First-principles data

PBE gives GaInNSb (#6) a computed band gap of 0.00 eV.

PBE predicts that RhSc6Te2 (#189) (remark: doubtful: it includes the strain energy of another functional's geometry) has an E_form of -0.79 eV atom⁻¹.

WC gives an atomically thin sheet of GeBi2Te4 (-1% uniaxial strain along the shortest lattice vector) (remark: doubtful) an ionization energy of 4.63 eV.

PBEsol gives HfZr3W2N6 (P-3m1) an E_form of -1.14 eV atom⁻¹.

rigid-ion Morse (force field) predicts that BaAl2ZrO6 (R32) has an average volume per atom of 10.9 Å³ per atom.

r²SCAN+D3(BJ) predicts that Al2NAs (P3m1) (on the lattice of Al2NP) has a mean nearest-neighbor separation of 2.074 Å and a mean first-shell distance ⟨R⟩ for the As site of 2.327 Å.

SCAN predicts that TaWSe4 (P-3m1) has a computed band gap of 0.00 eV.

PBE predicts that K4BePAs (R3m) has an electron effective mass m* of 0.28 m_0.

SevenNet-0+D3(BJ) (machine-learned potential) predicts that Zr2LaKO6 (#123) has a polycrystalline shear modulus in the Voigt-Reuss-Hill approximation of 78.70 GPa, a polycrystalline Young's modulus (Hill) of 203.5 GPa, a stiffness matrix element C11 of 292.6 GPa, a stiffness matrix element C12 of 76.45 GPa, a stiffness matrix element C13 of 102.7 GPa and a stiffness matrix element C33 of 331.6 GPa.

PBEsol gives Mg2Ag2CO (#160) (keeping the Na2Mg2CO lattice) a computed band gap of 0.00 eV.

When unstrained NiTi (austenite, Pm-3m) is measured, the band gap is 0 eV (metallic, no gap). PBEsol gives NiTi (#129) (ε_biax = +3% in the (001) plane) a computed band gap of 0.00 eV.

r2SCAN gives In2Ca (#194) (ε_biax = -2.4% in the (0001) plane) a density of states within about 0.2 eV of the Fermi energy of 0.113 states/eV per atom and a mean in-plane stress σ_∥ (positive = tensile) of -3.441 GPa.

LAK gives VTaN2 (#174) (remark: doubtful: it includes the strain energy of another functional's geometry) an E_form of -1.15 eV atom⁻¹.

r²SCAN+D3(BJ) predicts that W2SSe2Te (#156) (ordered, space group P3m1, 5% unlike pairs) has an energy relative to the P3m1 ordering with 0% unlike pairs of 0.762 meV per atom.

PBEsol gives Sn2CuAg (#164) an E_form of -0.03 eV atom⁻¹.

In experiments on MgCu2O3 (Pmmn), the volume is 9.94 Å³/atom (diffraction). PBE predicts that MgCu2O3 (P3m1) has an average volume per atom of 11.9 Å³ per atom.

PBE+U predicts that LiGd3GeS7 (P63) has an E_form of -1.85 eV atom⁻¹.

PBE predicts that ZrSi2O6 (#5) has a density of 2.751 g/cm^3, a mean nearest-neighbor separation of 1.668 Å, a lattice constant a of 9.974 Å, a length of lattice vector b of 5.002 Å, a cell parameter along the c axis of 5.894 Å and a conventional unit cell angle β of 91.82 °.

PBEsol predicts that Mg2Na2CSe (#25) has an E_form of -0.02 eV atom⁻¹.

PBE gives MoMn3O8 (P2/m) (+1% biaxial strain in the (001) plane) (remark: doubtful) a density of states within about 0.4 eV of the Fermi energy of 0.368 states/eV per atom and a DOS spin polarization near E_F of -1.64 %.

HSEsol gives TiZrSn2O6 (#123) (keeping the Pb2ZrTiO6 lattice) a computed E_g (direct) of 2.164 eV.

PBE predicts that rock-salt LaS (ε_biax = +1% in the (001) plane) (remark: without LO-TO splitting) has a maximum zone-center phonon frequency (no LO-TO splitting) of 255 1/cm.

GLLB-SC gives ordered Si0.5Ge0.5 (#186) a computed E_g (direct) of 1.208 eV.

PBEsol predicts that HfZrO4 (Pc) (+1% biaxial strain in the (010) plane) has a wavenumber of the lowest-lying optical phonon at the Brillouin zone centre (negative if imaginary) of 99.39 1/cm, an ε_∞ (isotropic average) of 5.107 and a mean long-wavelength refractive index of 2.260.